Computed values

compound, symmetry, case, theory, remark, result, measured
PtCs₂F₄Cl₂, "I4/mmm, tetragonal", uniaxial [001] strain of +1%, MN12-SX, -, computed band gap 3.85 eV, -
NbHfSi₂C₄, "P3m1, trigonal", -0.75% biaxial strain parallel to (0001), PBEsol, -, computed band gap 0.00 eV, -
rubidium hexafluoridobromate(V), "R3̄m, rhombohedral", -, r²SCAN0, -, computed band gap 6.08 eV, -
Cd5STe4, I-4, +3.38% shear strain between [001] and [110], r²SCAN, -, computed direct band gap 1.092 eV, -
Ca2AuBi, Fm-3m, -, HSE06, -, lowest zone-center optical phonon frequency (negative if imaginary) 37.63 cm^-1, -
InNi₅, "Cmmm, orthorhombic", -, HSE06, doubtful: it relaxed to a cell whose proportions differ from the given one's by over 8%, computed band gap 0.00 eV, -
Zn₂MgO₃, "P3m1, trigonal", -, PBEsol, -, lowest zone-center optical phonon frequency (negative if imaginary) 82.95 cm^-1; isotropic average of the lattice thermal conductivity tensor at 300 K 34.75 W m⁻¹ K⁻¹; κL perpendicular to c at 300 K 38.29 W m⁻¹ K⁻¹; lattice thermal conductivity κL along c at 300 K 27.68 W m⁻¹ K⁻¹; mean κ_lat of the monoisotopic crystal at T = 300 K 37.48 W m⁻¹ K⁻¹, -
AlIn₂P₂As, "I4̄m2, tetragonal", -, PBEsol, -, enthalpy of formation -0.30 eV per atom, -
CuAu₃, "I4/mmm, tetragonal", -2.4% biaxial strain parallel to (100), EAM (force field), -, lowest zone-center optical phonon frequency (negative if imaginary) 93.25 cm^-1, -
Nb₄Ge₃Sn, "Pm, monoclinic", -, HSEsol+SOC, -, average DOS within approximately ±0.2 eV of the Fermi level 0.448 states/eV per atom, -
SrHgSi, P63/mmc, +1.6% uniaxial strain along [0001], SOGGA, "doubtful: the k-mesh, or the interpolation on it, may be too coarse", axial stress under uniaxial loading (tensile positive) 0.740 GPa, -
Mg5SSe4, I4/mmm, -1.5% biaxial strain in the (001) plane, LDA (VWN), -, computed direct band gap 2.092 eV, -
SnCa₃Sr₃S₈, "R3̄m, rhombohedral", -, r²SCAN+rVV10, -, enthalpy of formation -2.13 eV per atom, -
delafossite CuAlO2, R-3m, +3% biaxial strain in the (10-10) plane, LDA, -, lowest zone-center optical phonon frequency (negative if imaginary) 162.2 cm^-1; ⟨ε∞⟩ 5.706; direction-averaged n(0) 2.389, "unstrained CuAlO2 (R-3m): electronic permittivity 5.1 (single crystal, in the basal plane, fit to refractive-index dispersion from interference fringes)"
NiPt₂CoFe₂, "P4mm, tetragonal", -, MACE-MPA-0 (machine-learned potential), -, enthalpy of formation -0.10 eV per atom, -
MoV₂O₈, "Cmm2, orthorhombic", uniaxial [001] strain of +1%, AK13, -, computed band gap 1.39 eV, -